Computed values

Within PBEsol+D3, In2GaAlO6 (space group P-6m2) is found to have a volume of 11.3 Å³ per atom.
Within PBEsol, HfFeSe (space group F-43m) is found to have a volume of 15.7 Å³ per atom.
Li2RhGa (space group F-43m) was studied in r²SCAN, where its volume equals 13.1 Å³ per atom. Experiment gives it a volume of 13.72 Å³/atom (diffraction).
W3MoO12 (space group I4mm) ((001) in-plane biaxial strain of +1%) was studied in PBEsol, where its volume equals 14.1 Å³ per atom.
YBiIn2O6 (space group P-3m1) (+4.5% biaxial strain in the (0001) plane) was studied in PBEsol, where its volume equals 15.1 Å³ per atom.
cubic SrTiO3 (space group Pm-3m) (-3% uniaxial deformation along [001]) was studied in PBEsol, where its volume equals 11.6 Å³ per atom. Experiment gives unstrained SrTiO3 (Pm-3m) a volume of 11.85 Å³/atom (diffraction).
Within PBEsol, NbP (space group I41md) is found to have a volume of 15.5 Å³ per atom.
MgGeO3 ilmenite was studied in MACE-MPA-0 (machine-learned potential), where its volume equals 10.1 Å³ per atom. Measurements on it find a volume of 9.67 Å³/atom (diffraction).